First-principles data

Crystal  Symmetry  System  Method  Remark  Static relative permittivity  experiment
spinel cadmium indate  Fd-3m, No. 227  +2% biaxial strain in the (110) plane  r2SCAN  -  10.9  -
NaZnSH  R-3m, No. 166  on the lattice of NaZnSeH  PBEsol  -  12.2  -
zinc titanium nitride  I-42d, No. 122  +2.25% shear strain between [001] and [100]  PBEsol  -  15.4  -
Ga2SeTe2  Imm2  +3% biaxial strain in the (001) plane  PBEsol  doubtful  13.9  -
SrCa3S4  P4/mmm  -  PBEsol  -  12.3  -
barium zirconate  I4/mcm, No. 140  -  PBEsol  -  55.7  BaZrO3 (cubic perovskite, Pm-3m): static permittivity 36 (ceramic, 300 K, dielectric spectroscopy)
KLiPdCl6  P312, No. 149  -2.4% biaxial strain in the (11-20) plane  r2SCAN  -  5.8  -
Sr3Al2MoO9  P-3m1, No. 164  -  r2SCAN+D3(BJ)-ATM  -  24.5  -
MgZn3TeSe3  Pm, No. 6  -  PBEsol  doubtful  10.0  -
Ba2InTaO6  Fm-3m  -  r2SCAN+D3(BJ)-ATM  -  25.1  static permittivity 37.2 (ceramic, microwave frequency)
La4N2Te3  C2/c, No. 15  -  PBEsol  doubtful  20.4  -
CaPbS2  R-3m, No. 166  -  PBEsol  -  26.6  -
ordered Sc0.25Al0.75N  R3m, No. 160  -  r2SCAN+D3(BJ)-ATM  -  9.4  Sc0.25Al0.75N (wurtzite, P63mc): static permittivity 12.5 (film, along c, impedance spectroscopy)
hexagonal barium bromide  P-62m, No. 189  -3% uniaxial strain along [1-100]  PBEsol  -  11.9  -
Ga3AlPAs3  Pmm2, No. 25  +1.5% biaxial strain in the (001) plane  r2SCAN  doubtful  12.5  -
Li5PTe  P4/mmm  -  PBEsol  doubtful: two programs disagree under PBEsol  23.7  -
Ba2Bi2O2S3  C2/m  -  PBEsol  -  40.8  -
cesium hexachlorogermanate  Fm-3m, No. 225  -  r2SCAN  -  5.2  -
Na2N3I  P4/mbm, No. 127  -  PBEsol  -  12.8  -
Sr4As2ClBr  P2/m, No. 10  +2% biaxial strain in the (100) plane, other dimensions held  r2SCAN  -  15.3  -
ordered In0.25Al0.75Sb  I-42m, No. 121  +1% biaxial strain in the (100) plane  r2SCAN  -  12.8  -
KHCl2  R-3m  -  PBEsol  -  7.0  -
Sr6STeSe4  C2/m, No. 12  -  r2SCAN  -  10.9  -
LiAgPb2I6  R3, No. 146  at 8 GPa  r2SCAN  -  13.4  -